{"compound": "buetschliite (K2CaC2O6)", "method": "r2SCAN0", "V/N [A^3/atom]": 14, "observed": "volume 13.76 Å³/atom (diffraction)"}
{"compound": "cerium monosulfide (CeS)", "space_group": "Fm-3m, cubic", "method": "MS2", "V/N [A^3/atom]": 24, "observed": "volume 24.11 Å³/atom (diffraction)"}
{"compound": "cesium triborate (CsB3O5)", "space_group": "P212121, orthorhombic", "method": "r2SCAN0", "V/N [A^3/atom]": 14, "observed": "volume 13.35 Å³/atom (diffraction)"}
{"compound": "PbVO2(SeO3)F", "space_group": "Pbca", "method": "revPBE", "V/N [A^3/atom]": 17, "observed": "volume 14.46 Å³/atom (293 K, diffraction)"}
{"compound": "Pb2RbCl5", "space_group": "P21/c, monoclinic", "method": "HSEsol", "V/N [A^3/atom]": 28}
{"compound": "antifluorite lithium oxide", "method": "PBE+D3", "V/N [A^3/atom]": 8, "observed": "volume 8.22 Å³/atom (diffraction)"}
{"compound": "ThSi2-type barium digermanide", "method": "BLYP", "V/N [A^3/atom]": 31, "observed": "volume 27.93 Å³/atom (diffraction)"}
{"compound": "C15 Mo2Zr", "space_group": "Fd-3m, cubic", "method": "PBE0", "V/N [A^3/atom]": 18, "observed": "volume 17.92 Å³/atom (diffraction)"}
{"compound": "K2CeP2O8", "space_group": "I41/amd, tetragonal", "method": "AM05", "V/N [A^3/atom]": 16, "observed": "volume 15.86 Å³/atom (diffraction)"}
{"compound": "Sn3Lu5", "space_group": "P63/mcm, hexagonal", "method": "B3LYP", "V/N [A^3/atom]": 27}
{"compound": "cubic calcium titanate", "method": "MS2", "V/N [A^3/atom]": 11, "observed": "CaTiO3 (Pnma): volume 11.18 Å³/atom (298 K, diffraction)"}
{"compound": "chromium(III) oxychloride (CrOCl)", "space_group": "Pmmn, orthorhombic", "method": "PBEsol", "V/N [A^3/atom]": 16}
{"compound": "TlHgCl3", "space_group": "Pnma", "method": "PBE", "remark": "it relaxed far from the starting structure", "V/N [A^3/atom]": 33}
{"compound": "Cr5B3", "space_group": "I4/mcm, tetragonal", "method": "MACE-MPA-0 (a learned potential that was trained on PBE), at its own relaxed structure and not DFT's", "V/N [A^3/atom]": 9, "observed": "volume 9.91 Å³/atom (diffraction)"}
{"compound": "cubanite (Fe2CuS3)", "space_group": "Pnma, orthorhombic", "method": "revPBE+D3", "remark": "D3 may have made this false; it relaxed far from the starting structure", "V/N [A^3/atom]": 16, "observed": "volume 18.68 Å³/atom (diffraction)"}
{"compound": "C54-titanium disilicide", "method": "r2SCAN-L", "V/N [A^3/atom]": 14, "observed": "volume 14.14 Å³/atom (diffraction)"}
{"compound": "rhodochrosite (manganese carbonate)", "space_group": "R-3c, rhombohedral", "method": "HSEsol", "V/N [A^3/atom]": 10, "observed": "volume 10.29 Å³/atom (295 K, diffraction)"}
{"compound": "Sn2Ir", "space_group": "Fm-3m, cubic", "method": "r2SCAN0", "V/N [A^3/atom]": 21, "observed": "volume 21.22 Å³/atom (diffraction)"}
{"compound": "Ag2Sc", "space_group": "I4/mmm, tetragonal", "method": "HSE06", "V/N [A^3/atom]": 19}
{"compound": "C15 LuRh2", "space_group": "Fd-3m", "method": "PBEsol", "V/N [A^3/atom]": 17, "observed": "volume 16.58 Å³/atom (diffraction)"}
{"compound": "yttrium manganite (YMnO3)", "space_group": "P63cm, hexagonal", "method": "PBEsol", "V/N [A^3/atom]": 12, "observed": "volume 12.37 Å³/atom (180 K, diffraction)"}
{"compound": "chalcopyrite zinc tin arsenide", "space_group": "I-42d, tetragonal", "method": "SCAN", "V/N [A^3/atom]": 25, "observed": "volume 25.04 Å³/atom (diffraction)"}
{"compound": "C15 Laves phase Ir2Ce", "method": "revPBE+D3", "V/N [A^3/atom]": 18}
{"compound": "C15 TaCo2", "space_group": "Fd-3m", "method": "HSEsol", "V/N [A^3/atom]": 13, "observed": "volume 12.59 Å³/atom (diffraction)"}
{"compound": "A15 V3Ge", "space_group": "Pm-3n", "method": "r2SCAN", "V/N [A^3/atom]": 13, "observed": "volume 13.48 Å³/atom (diffraction)"}
{"compound": "potassium chloride (KCl)", "method": "B3LYP", "V/N [A^3/atom]": 33, "observed": "volume 31.08 Å³/atom (298 K, diffraction)"}
{"compound": "AgTlCs2Br6", "space_group": "Fm-3m, cubic", "method": "BLYP", "V/N [A^3/atom]": 39}
{"compound": "rock-salt CrN", "space_group": "Fm-3m", "method": "PBE+D3", "V/N [A^3/atom]": 9, "observed": "volume 8.92 Å³/atom (diffraction)"}
{"compound": "chromium(II) fluoride (CrF2)", "space_group": "P21/c, monoclinic", "method": "PBE+D3", "remark": "D3 may have made this false", "V/N [A^3/atom]": 13, "observed": "volume 12.96 Å³/atom (diffraction)"}
{"compound": "Tl3AsSe3", "space_group": "R3m", "method": "r2SCAN", "V/N [A^3/atom]": 30, "observed": "volume 28.50 Å³/atom (diffraction)"}
{"compound": "NaAsSe2", "space_group": "Pbca, orthorhombic", "method": "vdW-DF2", "V/N [A^3/atom]": 29, "observed": "volume 26.13 Å³/atom (diffraction)"}
{"compound": "CaC2-type lutetium dicarbide", "method": "vdW-DF2", "V/N [A^3/atom]": 14}